{"compound": "ordered In₀.₅Al₀.₅Sb", "space_group": "P3m1, #156", "system": "-1% uniaxial deformation along [112̄0]", "method": "PET-OMAD-S (machine-learned potential)", "cell volume per atom [Å^3/atom]": 32}
{"compound": "Li₂MgPb", "space_group": "Fm3̄m, #225", "method": "LDA", "cell volume per atom [Å^3/atom]": 18, "observed": "volume 19.49 Å³/atom (diffraction)"}
{"compound": "Ba₂SrPbHf₄O₁₂", "space_group": "I4/mmm, #139", "system": "-1.6% uniaxial deformation along [100]", "method": "r2SCAN", "cell volume per atom [Å^3/atom]": 14}
{"compound": "ZnCr2O4", "space_group": "I41/amd", "method": "PBEsol", "cell volume per atom [Å^3/atom]": 10, "observed": "ZnCr2O4 (Fd-3m): volume 10.32 Å³/atom (298 K, diffraction)"}
{"compound": "CdZnSSe", "space_group": "P3m1", "system": "-0.8% uniaxial strain along [0001]", "method": "r2SCAN", "cell volume per atom [Å^3/atom]": 24}
{"compound": "B₂NP", "space_group": "P3m1, #156", "method": "r2SCAN", "cell volume per atom [Å^3/atom]": 9}
{"compound": "La₂FeAlO₆", "space_group": "Fm3̄m, #225", "system": "at p = 6 GPa", "method": "PBEsol", "remark": "doubtful: the cells may be in different spin or electronic states, so their differences needn't come from the stated change", "cell volume per atom [Å^3/atom]": 11}
{"compound": "ordered In₀.₅Ga₀.₅P₀.₅As₀.₅", "space_group": "Pmm2, #25", "system": "+1.2% uniaxial deformation along [010]", "method": "SevenNet-l3i5+D3(BJ) (machine-learned potential)", "cell volume per atom [Å^3/atom]": 24}
{"compound": "Lu₃Cr₂Si₃", "space_group": "Cmcm, #63", "method": "PBE", "cell volume per atom [Å^3/atom]": 18}
{"compound": "InGa2N3", "space_group": "P63mc", "system": "+3% uniaxial strain along [11-20]", "method": "PET-OMat-S (machine-learned potential)", "cell volume per atom [Å^3/atom]": 13}
{"compound": "Be2NiZnAl2", "space_group": "Pm", "method": "MACE-MPA-0 (machine-learned potential)", "cell volume per atom [Å^3/atom]": 13}
{"compound": "rutile hafnium(IV) oxide", "space_group": "P4₂/mnm, #136", "system": "ε_biax = -3% in the (001) plane", "method": "PET-OMat-S (machine-learned potential)", "cell volume per atom [Å^3/atom]": 12, "observed": "unstrained HfO2 (P21/c): volume 11.53 Å³/atom (diffraction)"}
{"compound": "W3MoS2Se6", "space_group": "Pm", "method": "PBE+D3(BJ)", "cell volume per atom [Å^3/atom]": 19}
{"compound": "lithium fluoride (LiF)", "method": "PBEsol", "cell volume per atom [Å^3/atom]": 8, "observed": "volume 8.17 Å³/atom (diffraction)"}
{"compound": "Cs2Mn2Sb2O7", "space_group": "Imm2", "method": "PBE+U", "cell volume per atom [Å^3/atom]": 23}
{"compound": "ordered Hf₀.₆Zr₀.₄N", "space_group": "R3̄m, #166", "method": "PBE", "cell volume per atom [Å^3/atom]": 12}
{"compound": "LaTi₂SbO₆", "space_group": "Cm, #8", "method": "AM05", "cell volume per atom [Å^3/atom]": 12}
{"compound": "Nb2C", "space_group": "Pnma", "system": "+1.6% uniaxial strain along [010]", "method": "PBEsol", "cell volume per atom [Å^3/atom]": 14}
{"compound": "Pb₂GaNbO₆", "space_group": "P4/mmm, #123", "method": "PBE", "cell volume per atom [Å^3/atom]": 13}
{"compound": "Hf₃CN₂", "space_group": "P2/m, #10", "system": "ε_biax = +3% in the (100) plane", "method": "PBEsol", "cell volume per atom [Å^3/atom]": 12}
{"compound": "In₂AlN₃", "space_group": "P3m1, #156", "method": "PBEsol+D3", "cell volume per atom [Å^3/atom]": 14}
{"compound": "ordered Si₀.₇₅Sn₀.₂₅", "space_group": "P3m1, #156", "system": "at p = 1.5 GPa", "method": "PBEsol", "cell volume per atom [Å^3/atom]": 23}
{"compound": "WCu5", "space_group": "P6322", "method": "PET-MAD-S 1.6 (machine-learned potential)", "cell volume per atom [Å^3/atom]": 12}
{"compound": "MgZnO2", "space_group": "C2/m", "method": "LDA", "cell volume per atom [Å^3/atom]": 12}